First-principles data

## LaCu3Sb2 (P-3m1, #164)
vdW-DF results
remark: doubtful: it includes the strain energy of another functional's geometry
E_f: -0.27 eV per atom

## Ti3Ir (P4/mmm, #123)
RPA@PBEsol results
remark: doubtful: it includes the strain energy of another functional's geometry
E_f: -0.51 eV per atom

## BiTe (P6_3/mmc, #194)
DFT-PBEsol results
E_f: -0.03 eV per atom
measured: BiTe (P-3m1): formation enthalpy = -34 kJ/mol (298 K, EMF of concentration cells)

## Zr3Ir2RhAl3 (P-62m)
optB88-vdW results
remark: doubtful: it includes the strain energy of another functional's geometry
E_f: -0.94 eV per atom

## HfFeCu4 (F-43m, #216)
SevenNet-l3i5 (machine-learned potential) results
E_f: -0.05 eV per atom

## Mn2HgC (R-3m, #166)
DFT-PBEsol results
E_f: 0.01 eV per atom

## Pu3Cd (P4mm, #99)
rMS-RPBEl results
remark: doubtful: it includes the strain energy of another functional's geometry
E_f: -0.16 eV per atom

## LaCoGe2 (Cmcm, #63)
MS-PBEl results
remark: doubtful: it includes the strain energy of another functional's geometry
E_f: -0.72 eV per atom

## AuAgC4N4 (P2/c)
PET-OMAD-S (machine-learned potential) results
remark: doubtful: it relaxed to a cell whose proportions differ from the given one's by over 8%
E_f: 0.59 eV per atom

## In5AlAs4Sb2 (P3m1, #156)
r2SCAN+SOC results
E_f: -0.33 eV per atom

## HfNb2CrC4 (C2/m, #12)
DFT-PBEsol results
E_f: -0.48 eV per atom

## CH7N7O4 (Pc, #7)
rVV10 results
E_f: -0.19 eV per atom